First-principles data

crystal & space group & system & functional & average volume per atom [Å³/atom] & experiment \\
\hline
Hf$_2$Pd$_4$Pt$_9$ & I4/m & - & r2SCAN & 15.7 & - \\
Ti2CN & R-3m & - & r2SCAN & 9.8 & - \\
Mg7Ni4V3O16 & P2/m & - & HSE06 & 9.8 & - \\
Ru$_2$AlSi & Fm-3m & - & r2SCAN & 12.6 & - \\
ErRh3Si2 & Imma & - & r2SCAN & 15.6 & - \\
Ba2Sc8Mg7Zr16C19 & P-3m1 & - & r2SCAN & 17.7 & - \\
β-AgI & P6$_3$mc & - & r2SCAN+rVV10 & 34.8 & volume 34.03 Å³/atom (diffraction) \\
Bi$_{16}$O$_{25}$ & P1 & - & r2SCAN & 17.0 & - \\
Ac$_2$C$_3$ & I-43d & - & r2SCAN & 19.4 & - \\
U$_5$Ge$_3$ & I4/mcm & - & r2SCAN & 23.9 & U5Ge3 (P63/mcm): volume 23.05 Å³/atom (diffraction) \\
Li$_7$Ta$_{11}$N$_{16}$ & P2/m & - & r2SCAN & 9.8 & - \\
NiPtPb$_3$ & P-3m1 & ISPIN = 1 & r2SCAN & 22.8 & - \\